PBEsol+DMFT gives Ir$_3$Cu in P4/mmm a calculated band gap of 0.00 eV.
TASK gives Mg2SnZn2Te5 in Imm2 an electron effective mass of 0.89 electron masses.
PET-OMat-S (machine-learned potential) predicts that Ba$_3$NiO$_4$ in R$\bar{3}$c has a volume of 19.2 Å³ per atom.
HSE06+D3 gives AlAsSiSe in P3m1 (+2% uniaxial strain along [11-20], other dimensions held) a mean distance to the nearest neighbour of 2.409 Å, a shortest distance from Al to its first shell of neighbours of 2.423 Å and a longest distance from Al to its first shell of neighbours of 2.434 Å.
SevenNet-0 (machine-learned potential) predicts that NaTlIn$_2$Cl$_4$ in P2/m (remark: without LO-TO splitting) has a highest zone-center phonon of 168 cm⁻¹.
r²SCAN predicts that ZrNiSi in P4/nmm has a resistivity times mean free path, ρλ (along c) of 36.75 10⁻¹⁶ Ω m².
HSE gives GaAl$_3$N$_4$ in R3m (+2% biaxial strain in the (0001) plane) a calculated band gap of 4.28 eV. Experiment gives GaAl3N4 (alloy, P63mc) a band gap of 5.2 eV (film, doped, 295 K, photoluminescence).
HSE predicts that NiAgAl$_4$ in P4/mmm has a volume of 16.9 Å³ per atom.
rev-vdW-DF2 gives La$_2$Ag$_2$O$_5$ in C2/m (at 8 GPa) a density of states within about 0.2 eV of the Fermi level of 0.277 states/eV per atom.
PET-OMAD-S (machine-learned potential) gives Au3VTe4 in P-43m (remark: without LO-TO splitting) a highest zone-center phonon of 244 cm⁻¹.
GGA-PBEsol gives CuIn2 in Fm-3m a volume of 20.5 Å³ per atom.
HSEsol gives In3AlSb2Te6 in C2/m a calculated band gap of 0.00 eV.
DFT-LDA gives ScZn3InO6 in R3m a volume of 12.1 Å³ per atom.
r²SCAN predicts that ZnPb$_3$S$_3$Se in R3m has a hole mass (harmonic mean over directions) of 0.204 m_e.
AM05 predicts that SnGeTe in P4/nmm has a bulk modulus of 44 GPa.
HSE gives CsTaTeO$_6$ in P312 an electron effective mass of 0.64 electron masses.
HISS gives Co$_3$Ni in Pm$\bar{3}$m (at 4.5 GPa) a density of states within about 0.2 eV of the Fermi level of 0.362 states/eV per atom, a spin polarisation near the Fermi level of -36.48 % and a largest spin moment on one atom of 2.185 μB.
HSE predicts that MgCd2HgS4 in I-42m (+1% biaxial strain in the (001) plane) has a calculated band gap of 2.12 eV.
GGA-PBEsol gives SnGe$_4$SiN$_8$ in R3m an electron effective mass of 0.42 electron masses.
WC predicts that CsRb3Se2 in P-4m2 has an elastic Debye temperature of 128.6 K.
MACE-MPA-0 (machine-learned potential) predicts that MgHfO3 in Cmcm has a volume of 11.3 Å³ per atom.
GGA-PBEsol gives TaTiW$_2$ in Imm2 a calculated band gap of 0.00 eV.
SevenNet-0 (machine-learned potential) predicts that LuY$_2$Cu in P4/mmm has a lowest optical phonon at the zone centre (negative if imaginary) of 47.63 cm⁻¹.
AM05 gives Zn2GaPN4 in I-4 an electron effective mass of 0.29 electron masses.